As measured, unstrained Au4V (I4/m) has a saturation moment per atom of 0.2013 μB (pulsed-field magnetization).
Q: What does PBEsol+SOC give for Au$_{4}$V (C2/m, no. 12) (+3% (100) biaxial strain)?
A: The net magnetic moment μ is 0.00 μB per atom.